Calculated properties

At the GLLB-SC level, titanium dioxide (space group R3̄m) shows a theoretical energy band gap of 5.71 eV. In the lab, TiO2 (phase not stated) shows a band gap of 3.05 eV (at T above 800 K).
At the PBEsol level, Ga7AlAs6Sb2 (space group Pm) (on the lattice of Ga7AlP6Sb2) (remark: doubtful: the gap is so narrow that the bands may be crossed or inverted) shows a theoretical energy band gap of 0.06 eV.
According to EAM (force field), 4H-silver (P63/mmc starting geometry) has a volume per atom of 17.2 Å^3/atom. Measurements on it find a volume of 18.04 Å³/atom (diffraction).
At the PBE level, monoclinic hafnia (space group P2₁/c) (+2.4% equibiaxial strain in (001)) shows a me* of 1.43 m_0.
At the r2SCAN level, a 2D slab of bismuth telluride shows a conduction band minimum below the vacuum level of 4.39 eV.
According to MACE-MPA-0 (machine-learned potential), intermetallic CoCu₂Al (space group P4/mmm) has an elastic constant C11 of 128.4 GPa, an elastic constant C12 of 153.8 GPa, an elastic constant C13 of 130.9 GPa, an elastic constant C33 of 183.7 GPa and an elastic constant C44 of 99.21 GPa.
At the PET-OMAD-S (machine-learned potential) level, AsGa₃NP (space group Imm2) shows a Debye temperature from elastic wave velocities of 387.5 K.
At the PBE+D3(BJ) level, ordered NbWSe₃.₅Te₀.₅ (space group P3m1) shows a DOS near EF (about ±0.4 eV) of 0.406 states/eV per atom.